DFT results

Measurements on PbO (P4/nmm) find a volume of 19.63 Å³/atom (78 K, diffraction). r2SCAN+rVV10 gives PbO (space group Aem2) a volume of 19.1 Å³ per atom.
r2SCAN+rVV10 predicts that AgMg3Pd(PO4)3 (110) (space group C2/c) has a surface energy of 0.88 J/m².
r²SCAN predicts that Ge7Nb3N12 (space group P63/mcm) has a volume of 12.5 Å³ per atom.
PBEsol ΔSCF, scaled to measurement predicts that Gd2LuMg2Si3O11N (space group I-4) has an estimated energy of Ce³⁺'s lowest 4f-5d absorption of 2.05 eV.
r²SCAN predicts that Zr10Te11 (space group P3m1) (nonmagnetic calculation) has a density of 7.27 g/cm³, a cohesive energy of 4.91 eV/atom and a states at Fermi level of 0.372 per eV per atom.
GGA-PBEsol predicts that Tl2Cu5Te5 (space group Cmcm) has a bulk modulus of 35 GPa.
HSE06 gives BaCu6HgIn6O14 (space group R-3) an energy of formation of -1.24 eV per atom.
r²SCAN predicts that Cs2Mn2ZnAlAs4 (space group C222) has an energy of formation of -0.63 eV per atom.
r²SCAN gives Fe2VAl (331) (space group Fm-3m) (nonmagnetic calculation) a surface energy of 3.64 J/m².
HSE06 predicts that YCuP2S6 (space group P21) has a theoretical least direct gap of 3.35 eV and a theoretical band gap with spin-orbit coupling of 3.30 eV.
In the lab, Mn2O3 (Ia-3) shows a volume of 10.44 Å³/atom (diffraction). r2SCAN+U gives dimanganese trioxide (Mn2O3) (space group R-3) a volume of 10.3 Å³ per atom.
HSE06 with spin-orbit coupling where it matters, at 300 K gives Mg9Sb2AsN3 (space group Cmmm) (carriers: holes) a density-of-states mass of the holes in HSE06 of 0.41 mₑ.
HSE06+D3 gives TlIn11Si12Se36 (space group P321) an energy of formation of -0.58 eV per atom.
r²SCAN gives Mg3MoO4(SO4)2 (space group I41/amd) a net moment of 0.00 μB per atom.
HSE06 gives K3NaSn4O6 (space group R3) a theoretical least direct gap of 1.62 eV and a theoretical band gap with spin-orbit coupling of 1.52 eV.
r2SCAN+U gives NiAs2O4 (space group P42/mbc) a net moment of 0.00 μB per atom.
r²SCAN predicts that NiTlBi2 (space group Pnma) has an energy of formation of -0.02 eV per atom.
r2SCAN+rVV10 gives the (0001) face of hafnium tungstate (HfW2O8) (space group P-31c) an ionization potential of 9.19 eV.
r²SCAN predicts that ZnSc4Hf(AsO4)6 (space group Cm) has a net moment of 0.00 μB per atom.
r2SCAN+D4 gives GaSi4Te (space group R3m) a theoretical band gap of 0.79 eV.
an optimally tuned hybrid with spin-orbit coupling gives K3SbS3 (space group P213) a theoretical band gap of 4.52 eV.
r²SCAN gives NiTi2S4 (space group P2/m) an energy of formation of -1.32 eV per atom.
r²SCAN predicts that scheelite-type scandium orthophosphate has a net moment of 0.00 μB per atom.
Experiment gives KRh2P2 (I4/mmm) a volume of 19.59 Å³/atom (diffraction). r²SCAN predicts that KRh2P2 (space group I4/mmm) has a volume of 20.0 Å³ per atom.
Experiment gives CoTe2 (Pnnm) a formation enthalpy of -19.5 kcal/mol, or -0.282 eV/atom (measured at 603-723 K, corrected to 298 K with estimated heat capacity change, emf cell). r²SCAN gives orthorhombic cobalt ditelluride (space group Pnnm) an energy of formation of -0.17 eV per atom.
r²SCAN predicts that CoPtP (302) (space group Pnma) (nonmagnetic calculation) has a surface energy of 1.54 J/m².
HSE06 predicts that LaY2In3O9 (space group P63) has a net moment of 0.00 μB per atom.
HSE06 gives Ca3SnSe4 (space group Pm-3m) a theoretical band gap of 0.32 eV.
HSE06 predicts that Mg2HfSn3I14 (space group P1) has a theoretical least direct gap of 2.46 eV and a density of 4.33 g/cm³.
r²SCAN predicts that MgScAlSe4 (space group Pnma) has a volume of 24.0 Å³ per atom.
HSE06 predicts that ZnBeS2 (space group R3m) has a theoretical band gap of 3.90 eV.
r²SCAN predicts that NbCoGe (space group F-43m) has a volume of 15.2 Å³ per atom.